First-principles data

cubic strontium zirconium trioxide (space group Pm-3m) by LAK -> electron effective mass 0.53 m_e
Co7Ta (space group P4/mmm) by r²SCAN -> density of states within about 0.2 eV of the Fermi level 0.692 states/eV per atom, spin polarisation near the Fermi level -84.94 %, largest spin moment on one atom 2.069 μB
zinc-blende gallium monoarsenide (space group F-43m) by GFN1-xTB (tight binding) -> shear modulus (Hill average) 29.06 GPa, Young's modulus (Hill average) 74.32 GPa, elastic constant C11 83.48 GPa, elastic constant C12 42.30 GPa, elastic constant C44 36.60 GPa, Poisson's ratio (Hill average) 0.279 [measured: shear modulus 46.6 GPa, Young's modulus 117 GPa, C11 118.8 GPa (zinc blende), C12 53.72 GPa (β-ZnS type, single crystal, 298 K), C44 59.5 GPa (zinc blende, single crystal, 300 K), Poisson's ratio 0.24]
MnCoNi6 (space group R-3m) by PET-OMat-S (machine-learned potential) -> lowest optical phonon at the zone centre (negative if imaginary) 85.93 cm⁻¹
AlGeN2 (space group P6_3/mmc) by MACE-MPA-0 (machine-learned potential) -> formation energy -0.2 eV/atom
As2Ge3P4Si3, isolated sheet, +4% in-plane biaxial strain by GGA-PBEsol -> calculated smallest direct gap 1.509 eV
Ni (space group Fm-3m), -0.75% biaxial strain in the (111) plane by MEAM (force field) -> volume 11 Å³/atom [measured: unstrained Ni (Fm-3m): volume 10.94 Å³/atom (293 K, diffraction)]
N5Ta4Zr (space group P-6m2), at the lattice parameters of Ta4NbN5 by r²SCAN -> density of states within about 0.2 eV of the Fermi level 0.197 states/eV per atom